[PBEsol] ordered AlP0.5As0.5 (P3m1), -1% uniaxial deformation along [0001]: low-frequency dielectric constant = 11.1
[r2SCAN] ZrGe3O8 (Immm): volumetric mass density = 5.878 g/cc, average nearest-neighbour interatomic distance = 1.909 angstrom, length of lattice vector a = 5.984 angstrom, length of lattice vector b = 6.337 angstrom, c = 6.512 angstrom, average of the 6 shortest interatomic distances from the Ge site = 1.920 angstrom
[RPBE] Ti2MnRh (P4/mmm): cell volume per atom = 14.3 Å3/atom
[PBE] Fe2Co3Ni (P3m1): total magnetic moment per atom = 1.78 Bohr magnetons per atom
[PET-OMat-S (machine-learned potential)] BaLaCuBO5 (P4bm): cell volume per atom = 13.4 Å3/atom [lab value: volume = 12.96 Å³/atom (diffraction)]
[r2SCAN] CsN2 (I4/mmm) (remark: without LO-TO splitting): highest-frequency Γ mode without LO–TO splitting = 2016 cm⁻¹
[SevenNet-0 (machine-learned potential)] HfTaSe2Te2, sheet, +2% uniaxial strain along a shortest lattice vector: energy relative to the unstrained structure = 1.408 meV atom⁻¹, in-plane uniaxial stress (+ tensile, − compressive) = 0.560 N/m
[GW (G0W0@LDA)] HfGeO4 (Cmmm): calculated lowest direct band-gap energy E_dir = 3.335 eV
[PBE0@PBE] GeSn2N4 (I-42d): calculated band gap E_g = 2.02 eV
[AM05] ZrHf5N6 (C2/m): ΔH_f = -2.05 eV/atom
[PBEsol] tetragonal PbTiO3 (remark: doubtful): low-frequency dielectric constant = 75.5 [lab value: static permittivity = 190 (perovskite, practical ceramic, possibly modified)]
[LDA] beta-InSe (P63/mmc), biaxially strained by -4.5% in the (0001) plane: hole eff. mass (directional harmonic avg.) = 0.383 m_0, energy relative to the unstrained structure = 33.39 meV atom⁻¹, average in-plane stress (tensile positive) = -4.548 GPa [lab value: unstrained InSe (γ, R3m): hole mass = 0.73 m_e (in the basal plane, photoluminescence)]
[PBEsol] Y4ZnP4O (P-43m): length of lattice vector a = 5.845 angstrom, volumetric mass density = 4.664 g/cc, average nearest-neighbour interatomic distance = 2.268 angstrom
[LDA] LaBeSbO (P4/nmm): hole eff. mass (directional harmonic avg.) = 0.273 m_0
[revPBE] alpha-AuTi3: cell volume per atom = 17.2 Å3/atom [lab value: volume = 17.83 Å³/atom (diffraction)]
[PBE] wurtzite SiC (remark: doubtful: it includes the strain energy of another functional's geometry): structural energy difference relative to the R3m form = 3.90 meV atom⁻¹
[SevenNet-l3i5 (machine-learned potential)] ordered In0.25Ga0.25Al0.5As0.5Sb0.5 (Pm): ΔH_f = -0.25 eV/atom
[PBE] ZrTaSe4, two-dimensional structure, both in-plane lattice constants changed by +1.6%: average nearest-neighbour interatomic distance = 2.642 angstrom, thickness between the outermost atoms = 3.234 angstrom, shortest Ta–neighbor distance in the first coordination shell = 2.624 angstrom, longest Ta–X distance (X = first-shell neighbor) = 2.639 angstrom
[PBE] BiVSe4 (Cmmm): DOS within ~0.2 eV of E_F = 0.731 states/eV per atom, spin polarisation near the Fermi level = 38.74 %, maximum spin magnetic moment on a single atom = 1.081 Bohr magnetons
[r2SCAN] RuPtNi2Ge4 (Pm): DOS within ~0.2 eV of E_F = 0.267 states/eV per atom
[PBE] GeSi2O6 (C2), +1.5% biaxial (100) strain at constant perpendicular cell length (remark: doubtful): hole eff. mass (directional harmonic avg.) = 3.691 m_0
[optB88-vdW] Mn2ZnS3 (C2/m), ordered variant in C2/m (remark: not the ground state): DOS within ~0.4 eV of E_F = 0.581 states/eV per atom, spin polarisation near the Fermi level = -30.22 %, maximum spin magnetic moment on a single atom = 3.962 Bohr magnetons
[HSE06] PbHgSTe (R3m): calculated lowest direct band-gap energy E_dir = 0.560 eV
[SevenNet-0 (machine-learned potential)] Cs2KYF6 (Fm-3m): cell volume per atom = 22.2 Å3/atom [lab value: volume = 21.06 Å³/atom (diffraction)]
[PBE] Zn2SnGeO6 (R3), -0.75% biaxial strain in the (0001) plane: calculated lowest direct band-gap energy E_dir = 1.244 eV
[PBEsol] NiMn (R-3m) (remark: doubtful): volumetric mass density = 9.108 g/cc, average nearest-neighbour interatomic distance = 2.429 angstrom, length of lattice vector a = 2.429 angstrom, c = 12.16 angstrom, average of the 12 shortest interatomic distances from the Mn site = 2.447 angstrom
[PBEsol] alumotantite (AlTaO4), biaxially strained by +1% in the (010) plane: energy relative to the unstrained structure = 2.560 meV atom⁻¹, average in-plane stress (tensile positive) = 4.384 GPa
[PET-OMAD-S (machine-learned potential)] PtAgCu2 (R-3m) (remark: without LO-TO splitting): highest-frequency Γ mode without LO–TO splitting = 234 cm⁻¹
[r2SCAN] GaAl11 (Amm2) (remark: doubtful: it includes the strain energy of another functional's geometry): ΔH_f = 0.03 eV/atom
[PBEsol] CsTlCl3 (Fm-3m), biaxially strained by -3% in the (001) plane: hole eff. mass (directional harmonic avg.) = 0.460 m_0, energy relative to the unstrained structure = 11.61 meV atom⁻¹, average in-plane stress (tensile positive) = -1.811 GPa
[GFN1-xTB (tight binding)] W2MoReS8 (P-6m2), shear strain of +1.5% between the [1-100] and [11-20] directions: DOS within ~0.4 eV of E_F = 0.221 states/eV per atom, energy relative to the unstrained structure = 0.547 meV atom⁻¹, shearing stress = 0.694 GPa
[rev-vdW-DF2] Mo4Te7S (Cm): cell volume per atom = 24.5 Å3/atom